Calculated properties

With PBEsol0, we obtain for SiC2 [No. 164] a theoretical smallest direct gap of 3.707 eV.
Calculations on Pt [Fm-3m] with GGA-PBE yield a bulk elastic modulus of 258 GPa. In experiments on Pt (Fm-3m), the bulk modulus is 278 GPa.
Calculations on In3As2Sb [I-4m2] with PBE+D4 yield a theoretical band-gap energy of 0.0 eV.
Calculations on Bi4O3S3 [C2] with r2SCAN+D3(BJ)-ATM yield a volume of 22 Å^3/atom.
With rigid-ion Morse (force field), we obtain for quartz-type GeO2 (+1.2% biaxial strain in the (0001) plane) a volume of 17 Å^3/atom. When unstrained GeO2 (P3121) is measured, the volume is 13.54 Å³/atom (298 K, diffraction).
Calculations on LuSi2TaO8 [I-4m2] with LDA (remark: doubtful) yield a hole effective mass (harmonic mean over directions) of 2.586 m_0.
With PET-OMAD-S (machine-learned potential), we obtain for Sc2GaN3 [No. 164] (+1% biaxial strain in the (0001) plane) a ΔE vs. the undeformed cell of 2.990 meV/atom and an average in-plane stress (tensile positive) of 4.453 GPa.
With MACE-MPA-0 (machine-learned potential), we obtain for MgCuSn2H6 [No. 38] a minimum optical phonon frequency ω_min at the Γ point (imaginary modes negative) of -487.3 1/cm.